crystal & space group & system & method & average volume per atom [A^3/atom] & expt. \\
\hline
ordered Ba0.5Sr0.5HfO3 & P4/mmm, tetragonal & - & DFT (r2SCAN) & 14 & - \\
Ti2HfBa3O9 & P4/mmm, tetragonal & - & MACE-MPA-0 (machine-learned potential) & 14 & - \\
In2AuNi & P2/m, monoclinic & - & PET-OMat-S (machine-learned potential) & 20 & - \\
CuCo & C2/m, monoclinic & - & PET-OMat-S (machine-learned potential) & 11 & - \\
PbLi2O2 & C2/c, monoclinic & - & DFT (r2SCAN) & 14 & - \\
hexagonal cadmium telluride & - & - & DFT (r2SCAN) & 35 & CdTe (F-43m): volume 34.01 Å³/atom (diffraction) \\
Co2HfSi2 & I4/mmm & at 12 GPa & PET-MAD-S 1.6 (machine-learned potential) & 12 & - \\
titanium orthosilicate (TiSiO4) & P-3m1, trigonal & - & PET-OMat-S (machine-learned potential) & 21 & - \\
PbHfBa2O6 & P4/mmm, tetragonal & -1.2% axial strain in the [001] direction & PET-OMAD-S+D3(BJ) (machine-learned potential) & 15 & - \\
CaCd2AsBi & P3m1, trigonal & - & PET-OMAD-S (machine-learned potential) & 27 & - \\
Pb2NbSnO6 & P4/mmm & at 12 GPa & DFT (PBEsol) & 13 & - \\
niobium arsenide (NbAs) & Fm-3m, cubic & - & DFT (PBEsol) & 18 & NbAs (I41md): volume 17.39 Å³/atom (diffraction) \\
Pt4Ni4Ge3Si5 & Pm & +1.2% uniaxial strain along [010] & PET-OMat-S (machine-learned potential) & 14 & - \\
ordered Ba0.5Ca0.5TaO3 & I-42m, tetragonal & - & DFT (PBEsol) & 13 & - \\
MgPb2S2Se & P3m1, trigonal & - & DFT (PBEsol) & 24 & - \\
BaSb2 & P2_1/m, monoclinic & biaxial ε_∥ = +3%, (001) plane & PET-OMat-S (machine-learned potential) & 37 & - \\